crystal; symmetry; method; result; experiment
GeS2; P42/nmc; PBE+D3(BJ); "a 3.483 angstrom; lattice parameter c 10.81 angstrom; mass density 3.464 g cm⁻³; mean distance to the closest neighbouring atom 2.248 angstrom; shortest Ge–X distance (X any atom) 2.248 angstrom"; "a = 3.469, c = 10.975 Å (powder, Rietveld refinement); GeS2 (phase not stated): density 2.94 g/cm³ (287 K)"
palladium; Fm-3m; DFT (PBE); average volume per atom 15.3 Å³/atom; volume 14.71 Å³/atom (diffraction)
Al6As5Sb; Cm; WC; average volume per atom 24.1 Å³/atom; -
CuScO2; R3m; SevenNet-l3i5 (machine-learned potential); lowest Γ-point phonon frequency excluding acoustic modes (imaginary reported as negative) 101.7 1/cm; -